| Crystal | Symmetry | Functional | Remark | Enthalpy of formation [eV per atom] | measured |
|---|---|---|---|---|---|
| AgAlSe<sub>2</sub> (silver aluminum selenide) | P-4m2, no. 115 | PBEsol | - | -0.54 | - |
| CsRbSb2Zn2 | P-3m1 | r2SCAN | - | -0.51 | - |
| HfTiBS | P-3m1 | PBEsol | - | -1.20 | - |
| RbSbO2 | C2/c | LAK | doubtful: it includes the strain energy of another functional's geometry | -1.76 | - |
| Ta3N5 | Cmcm | optB88-vdW | - | -1.44 | formation enthalpy -849.8 kJ/mol (powder, high-temperature oxide melt drop solution calorimetry) |
| Al<sub>2</sub>Cu<sub>4</sub>HfZn | P4/mmm, no. 123 | SG4 | - | -0.21 | - |
| Cu<sub>2</sub>LuMg | Fm-3m, no. 225 | TM | - | -0.12 | - |
| HgS<sub>3</sub>TeZn<sub>3</sub> | R3m, no. 160 | r2SCAN | - | -0.64 | - |